Simulation summary

With hybrid DFT (HSE06), we obtain for AgF3K(001) (space group Pnma) (slab thickness = 12.0 Å) (remark: doubtful: the cells may differ in a second way, such as a distortion that only some of them made, so their differences needn't come from the stated change) a vacuum work function of 6.49 eV.
With DFT-PBEsol, we obtain for Co2NiPdRh4Sc8 (space group P2/m) a mean atomic volume of 15.9 A^3/atom.
Calculations on GeHfO4 (space group Cmmm) with DFT (r2SCAN) yield a mean atomic volume of 10.9 A^3/atom. Experiment gives GeHfO4 (I41/a) a volume of 10.34 Å³/atom (diffraction).
Calculations on Ta(0001) (space group P63/mmc) (slab thickness = 13.7 Å) with r2SCAN+D3(BJ)+SOC yield a D(E) averaged from about 0.2 eV below to about 0.2 eV above E_F of 0.926 states/eV per atom.
Calculations on AgNi2Sn4(0001) (space group R-3m) (slab thickness = 8.8 Å) with r2SCAN+rVV10 yield a D(E) averaged from about 0.2 eV below to about 0.2 eV above E_F of 0.662 states/eV per atom.
With DFT-PBEsol, we obtain for the neutral Va_{Hf} defect (next to 2 C and 1 N) in C3Hf8N2 (space group C2/m) (26-atom supercell, referenced to the pure elements) a ΔE_f of 4.07 eV.
With DFT-PBEsol, we obtain for the Al_{Ga} defect in GaInMg14 (space group P4/mmm) (1 out of 4) a substitutional energy of 0.33 eV.
Calculations on AlMg2NaS3Se (space group Cm) with DFT-PBEsol yield a transverse elastic wave velocity in the polycrystal of 2.321 km/s and a Debye characteristic temperature from elastic data of 272.6 K.
With TASK, we obtain for LiPSr(11-20) (space group P63/mmc) (slab thickness = 10.9 Å) a VBM depth below vacuum of 3.23 eV.
Calculations on C3Ge2Si3 (space group C2) with hybrid DFT (HSE06) yield a computed bandgap energy of 0.96 eV.
With DFT (r2SCAN), we obtain for Ca2O8Ru3(110) (space group C2/m) (slab thickness = 9.9 Å) a computed bandgap energy of 0.00 eV.
With DFT (r2SCAN), we obtain for CrB-type BNb(100) (slab thickness = 4.9 Å) a D(E) averaged from about 0.2 eV below to about 0.2 eV above E_F of 0.641 states/eV per atom.
With PET-OMat-S (machine-learned potential), we obtain for the (010) surface of Sn2BiSbTe5 (space group Cm) (12.4 Å film) a surface energy γ of 0.08 J m⁻².
Calculations on a sheet of HgO3V (space group P-1) (1-layer slab) with r2SCAN+D3(BJ) yield a cleavage energy of 0.83 J m⁻².
Calculations on Pt substituting for Al (6-fold site) in sillimanite (Al2SiO5) (space group Pnma) (1 in 8) with hybrid DFT (HSE06) yield a computed max. energy gap near E_F of 2.757 eV, a computed energy gap between occupied and unoccupied states of 2.757 eV, a total spin magnetic moment of the cell of 1 μB and a largest local spin magnetic moment μ_spin of 0.614 μB. In the lab, undoped Al2SiO5 (Pnma) shows a band gap of 9.1 eV (single crystal, XPS valence edge plus core-level electron energy loss onset).
Calculations on the I_{S} defect (site 2 of 3) in Li3PS4 (space group Pmn21) (1 out of 16) with DFT (LDA) (remark: doubtful: it includes the strain energy of another functional's geometry) yield a substitutional energy of 1.08 eV.
With HLE17, we obtain for the Sn_{Al} defect (site 4 of 5) in Al5In3N8 (space group Cm) (1 out of 10) (remark: doubtful) a total spin magnetic moment of the cell of 0.333 μB and a largest local spin magnetic moment μ_spin of 0.049 μB.
With r2SCANh, we obtain for the neutral Va_{Cl} defect in CoCNO2H5Cl2 (space group C2/c) (48-site supercell) a computed energy gap between occupied and unoccupied states of 0.619 eV, a total spin magnetic moment of the cell of 11 μB and a largest local spin magnetic moment μ_spin of 2.681 μB.
With hybrid DFT (HSE06), we obtain for a neutral Sb-on-Ca antisite in Ca2Pd4InSb3 (space group P-4m2) (30-atom cell) a D(E) averaged from about 0.4 eV below to about 0.4 eV above E_F of 0.381 states/eV per atom.
With TM, we obtain for the Na_{Ca} defect in BaCaMg (space group C2/m) (1 out of 12) a D(E) averaged from about 0.4 eV below to about 0.4 eV above E_F of 1.220 states/eV per atom.
Calculations on MgCdSe2 (space group P-4m2) with DFT (r2SCAN) yield a cell length a of 4.279 Å and a c-axis lattice parameter of 6.011 Å.
Calculations on the neutral Va_{Rh} defect (site 3 of 3) in Rh5V3 (space group Amm2) (32-site supercell) with DFT (r2SCAN) yield an average outward displacement of the defect's nearest neighbors of -0.046 Å and a largest atomic shift in the host crystal of 0.161 Å.
With hybrid DFT (HSE06), we obtain for AsCl6LiNaRb (space group R3) a computed bandgap energy of 4.61 eV.
Calculations on Fe3PdNi6 (space group P21/m) with DFT-PBEsol yield a mean atomic volume of 11.1 A^3/atom.
Calculations on the Sb_{S} defect in AgCu2S4Ti (space group I-42m) (1 out of 16) with DFT (r2SCAN) yield a D(E) averaged from about 0.4 eV below to about 0.4 eV above E_F of 0.561 states/eV per atom.
Calculations on Co3Pd(100) (space group I4/mmm) (slab thickness = 7.2 Å) with hybrid DFT (HSE06) (remark: doubtful: the run may have ended in a false, metastable or unconverged electronic or spin state) yield a vacuum work function of 4.29 eV.
With hybrid DFT (HSE06), we obtain for Ge2In4Sr3(010) (space group C2/m) (slab thickness = 4.6 Å) a vacuum work function of 3.06 eV.
Calculations on Sc substituting for Ca in CaPdF4 (space group I4/mcm) (1 in 4) with DFT-PBEsol yield a substitutional energy of -0.23 eV.
Calculations on the neutral H_{i} defect in AgBr6Fr2Lu (space group Fm-3m) (30-site supercell) with GAM (remark: doubtful: differences from other cells or methods may come from unequal k-meshes, smearings or other settings) yield a largest local spin magnetic moment μ_spin of 0.353 μB.
With DFT-PBEsol, we obtain for Co2EuP2 (space group I4/mmm) a mean atomic volume of 14.0 A^3/atom.
With DFT-PBEsol, we obtain for the neutral Va_{Pd} defect (9-fold site) in Al6CaPd4 (space group P-6m2) (33-site supercell) a D(E) averaged from about 0.4 eV below to about 0.4 eV above E_F of 0.357 states/eV per atom.
Calculations on a neutral Ca vacancy (site 1 of 2) in Ca8As5P (space group I-4) (28-atom cell) with MS-PBEl yield a D(E) averaged from about 0.4 eV below to about 0.4 eV above E_F of 0.480 states/eV per atom.